Computed values

formula; symmetry; case; lab value; functional; remark; result
tetragonal EuVO₄; I4₁/amd, no. 141; -; -; PBE+D3; -; volume 14.1 A^3/atom
Eu1 O1; Fm3̄m, no. 225; -; volume = 17.01 Å³/atom (diffraction); LDA; -; volume 14.7 A^3/atom
Mn7SiO12; I41/acd; -; volume = 10.38 Å³/atom (diffraction); r2SCAN; -; volume 10.4 A^3/atom
MgCu2-type GdAl₂; -; -; -; HSEsol; -; volume 20.1 A^3/atom
millerite (NiS); -; -; a = 9.61, c = 3.148 Å (millerite); rVV10; -; "lattice parameter along the a axis 9.660 angstrom; c-axis length 3.187 angstrom"
CuInTe2; I-42d; -; formation enthalpy = -107.1 kJ/mol; MS2; -; formation energy per atom -0.21 eV/atom
Ba1 Ho2 O5 Zn1; Pnma, no. 62; -; -; r²SCAN+D3; -; formation energy per atom -3.26 eV/atom
Br2 Hg3 Se2; C2/m, no. 12; -; volume = 28.79 Å³/atom (diffraction); r²SCAN+rVV10; -; volume 28.9 A^3/atom
α-CoI₂; P3̄m1, no. 164; -; -; r²SCAN+rVV10; -; m_spin(Co) 2.50 μB
beta-brass (CuZn); -; -; bulk modulus = 116 GPa; r2SCAN; -; bulk elastic modulus 135 GPa
Cs1 I3 Sn1; Pnma, no. 62; -; -; BEEF-vdW; it relaxed far from the starting structure; formation energy per atom -1.00 eV/atom
Al1 Nd1 O3; R3̄c, no. 167; geometry: r2SCAN-rVV10; -; r2SCAN; -; optical dielectric constant 4.25
MnSiO3; P21/c; -; volume = 11.39 Å³/atom (diffraction); r²SCAN0; -; volume 11.3 A^3/atom
sodalite-type Ca₄Al₆WO₁₆; I4̄3m, no. 217; -; -; r²SCANh; -; calculated E_gap 5.31 eV
rock-salt BaSe; Fm3̄m, no. 225; -; highest zone-centre phonon = 100 cm⁻¹ (infrared reflection TO mode); PBE; without LO-TO splitting; maximum zone-center phonon frequency (no LO-TO splitting) 99 cm-1
orthorhombic LaFeO₃; Pnma, no. 62; -; -; PBE0; -; calculated direct gap Eg^dir 4.40 eV